{"formula": "WMoS₂Se₂", "sg": "P6̄m2, No. 187", "case": "+0.5% equibiaxial strain in (0001)", "xc": "r2SCAN+D3(BJ)-ATM", "energy relative to the unstrained cell [meV/atom]": 0.791, "mean in-plane stress, positive in tension [GPa]": 1.297}
{"formula": "cubic germanium(II) telluride", "xc": "PBE", "transverse speed of sound in a polycrystal [km/s]": 2.602, "elastic Debye temperature [K]": 284.3, "lab value": "GeTe (R3m): transverse speed of sound = 1.8 km/s (polycrystal, resonant ultrasound spectroscopy); GeTe (trigonal, distorted NaCl, R3m): Debye temperature = 205 K (calorimetric, 3-D Debye fit to heat capacity, 50 K to room temperature)"}
{"formula": "Hf₂ZrTaO₈", "sg": "Pmm2, No. 25", "case": "-1% equibiaxial strain in (001)", "xc": "revTPSS", "remark": "doubtful", "density of states within about 0.4 eV of the Fermi level [states/eV per atom]": 0.292}
{"formula": "Y₆MoO₁₂", "sg": "R3̄, No. 148", "xc": "PBEsol", "remark": "doubtful: it includes the strain energy of another functional's geometry", "energy of formation [eV per atom]": -3.4}
{"formula": "Li₃Pd", "sg": "I4/mmm, No. 139", "case": "in the Li₃In lattice", "xc": "PBEsol", "mean distance to the nearest neighbour [Å]": 2.903, "mean distance from the Pd site to its 12 nearest neighbours [Å]": 2.937}
{"formula": "LaPrCF", "sg": "R3m", "xc": "PBEsol", "volume [Å³ per atom]": 18}
{"formula": "PbTiBr₆", "case": "atomically thin sheet", "xc": "PBE", "ionization potential [eV]": 6.6}
{"formula": "inverse perovskite lithium strontium hydride", "sg": "Pm3̄m, No. 221", "xc": "GW (G₀W₀@PBEsol)", "computed smallest direct gap [eV]": 4.695}
{"formula": "Al3PAsSb", "sg": "Imm2", "xc": "B3LYP", "computed smallest direct gap [eV]": 2.332}
{"formula": "Pt₂Ru₂GeSi₃", "sg": "Pm, No. 6", "xc": "PW91", "remark": "doubtful: it includes the strain energy of another functional's geometry", "energy of formation [eV per atom]": -0.6}
{"formula": "stannite copper cadmium tin selenide", "sg": "I4̄2m, No. 121", "xc": "PBE+D3(BJ)", "volume [Å³ per atom]": 25, "lab value": "volume = 24.26 Å³/atom (diffraction)"}
{"formula": "ordered W₀.₅Mo₀.₅", "sg": "P2₁/m, No. 11", "xc": "PBEsol", "computed band gap [eV]": 0.0}